Simulation summary

HfPtSSe3 (P3m1, No. 156), +4.5% biaxial strain in the (0001) plane; optB88-vdW; lowest optical phonon at the zone centre (negative if imaginary) 34.06 cm⁻¹
Pt4Pd6LiCu (I4/mmm, No. 139); r2SCAN+SOC; density of states within about 0.4 eV of the Fermi level 1.135 states/eV per atom; energy of mixing from Pt2Pd3Cu and Pt2Pd3Li in the P4/mmm structure -10.07 meV/atom
Cu2Si (R-3m); HISS; volume 13.1 Å³/atom
ordered BeSiP1.5Sb0.5 (C2, No. 5); HSE06; volume 18.3 Å³/atom
zircon-type LuPO4, +3% uniaxial strain along [001], other dimensions held; r2SCAN+D4; energy relative to the unstrained cell 11.85 meV/atom; uniaxial stress, positive in tension 10.67 GPa
alpha-PbO (P4/nmm), +1.6% uniaxial strain along [100]; r2SCAN+rVV10; volume 19.8 Å³/atom [lab value: unstrained PbO (P4/nmm): volume = 19.88 Å³/atom (300 K, diffraction)]
ScGa2AlO6 (R-3, No. 148); MACE-MPA-0 (machine-learned potential); lowest optical phonon at the zone centre (negative if imaginary) 121.2 cm⁻¹
ordered Rb0.5Na0.5Mg0.25Zn0.75As (Fmm2, No. 42); HSE06; lowest optical phonon at the zone centre (negative if imaginary) 68.41 cm⁻¹